Calculations on trigonal In₂AgAu₃Sn₃ (space group #156) (sheared by +4.5% between the [11-20] and [0001] axes) with r²SCAN (remark: doubtful) yield an electronic DOS in a window of about ±0.2 eV centered on the Fermi energy of 0.295 states/eV per atom.
With LDA, we obtain for tetragonal RbMg₄Bi₃ (space group #123) an effective mass of electrons of 0.35 mₑ.
Calculations on orthorhombic MgCdZnHgTe₄ (space group #25) with mBJ yield a theoretical band-gap energy of 1.5 eV.
Calculations on CsRb3Gd4Te8 (space group R-3m) with HSE12 yield a Debye temperature from elastic constants of 172.7 K.
Calculations on monoclinic calcium pyroniobate (space group #12) ((001) in-plane biaxial strain of -2%) with MACE-MPA-0 (machine-learned potential) yield an average volume per atom of 16 Å^3/atom. Experiment gives unstrained Ca2Nb2O7 (Pna21) a volume of 12.72 Å³/atom (diffraction).
With HSE, we obtain for monoclinic K₂InGaSb₂ (space group #8) a Debye temperature from elastic constants of 160.0 K.
Calculations on rhombohedral InGeP (space group #160) with GGA-PBEsol yield an average volume per atom of 22 Å^3/atom.
Calculations on Ca2Cu2AsSb (space group P-6m2) with GGA-PBEsol yield an electronic DOS in a window of about ±0.4 eV centered on the Fermi energy of 0.224 states/eV per atom.
With HSE06+BSE, we obtain for M'-lutetium tantalate ((010) in-plane biaxial strain of +0.75%) (remark: doubtful) a binding energy E_b of the lowest-energy direct exciton of 1.075 eV, a lowest bright exciton energy of 5.159 eV, an optical absorption threshold at 10 per micron of 5.258 eV, a reflectance at 589 nm of 14.13 % and a n(589 nm) of 2.205.
Calculations on cubic LaLuMn₂Al₆ (space group #225) with PBEsol+SOC yield a theoretical band-gap energy of 0.0 eV.
With HSEsol, we obtain for tetragonal NaAlSe₂ (space group #122) an effective mass of electrons of 0.22 mₑ.
Calculations on CaRu2S5O (space group Cm) with PBEsol+DMFT yield a largest paramagnetic-state d-shell local moment at long times of 0.197 Bohr magnetons, a maximum instantaneous local moment of a d shell of 1.443 Bohr magnetons and a quasiparticle mass renormalization of 1.244.
With r²SCAN, we obtain for Hg5ZnSe5Te (space group P3) (+3% biaxial strain in the (0001) plane) an average volume per atom of 30 Å^3/atom.
Calculations on L12 Pd3Sn (space group Pm-3m) (-1% biaxial strain in the (001) plane) with HSE yield an average volume per atom of 16 Å^3/atom. Experimentally, unstrained Pd3Sn (Pm-3m) has a volume of 15.61 Å³/atom (diffraction).
With GGA-PBEsol, we obtain for tetragonal Sb₄AlP₅ (space group #119) (lattice fixed to that of In₄AlP₅) an electronic DOS in a window of about ±0.2 eV centered on the Fermi energy of 0.471 states/eV per atom.
With GGA-PBEsol, we obtain for tetragonal LaPbO₂Br (space group #107) an average volume per atom of 21 Å^3/atom.